Computed values

| crystal | space group | experiment | functional | remark | formation energy from the elements [eV/atom] |
|---|---|---|---|---|---|
| InGa5B2P8 | R3m | - | MACE-MPA-0 (machine-learned potential) | - | -0.16 |
| wulfenite (PbMoO4) | - | formation enthalpy -1060 kJ/mol (solution calorimetry) | r2SCAN meta-GGA | - | -1.98 |
| Ge3Si | P-4m2 | - | optPBE-vdW | - | 0.02 |
| Au3TlTiS4 | P-43m | - | vdW-DF-cx | - | -0.43 |
| Sr2SbBr | R-3m | - | DFT (PBEsol) | - | -1.51 |
| Ta2ZnC | R-3m | - | vdW-DF | doubtful: it includes the strain energy of another functional's geometry | -0.39 |
| Mg4ZnHgO6 | C2/m | - | DFT-LDA | - | -2.16 |
| Cd2Hg5Te7 | R3m | - | rMS-RPBEl | doubtful: it includes the strain energy of another functional's geometry | -0.28 |
| Mo8Pd | I4/mmm | - | r2SCAN+SOC | - | 0.12 |
| Mo2IrSi3 | P4/mmm | - | BLYP | doubtful: it includes the strain energy of another functional's geometry | 0.07 |
| L12 TaAl3 | - | TaAl3 (I4/mmm): formation enthalpy -26.1 kcal/mol, or -0.283 eV/atom (298 K) | HSE06 hybrid DFT | - | -0.18 |
| Na6Ga2As3P | Cm | - | PET-OMat-S (machine-learned potential) | - | -0.44 |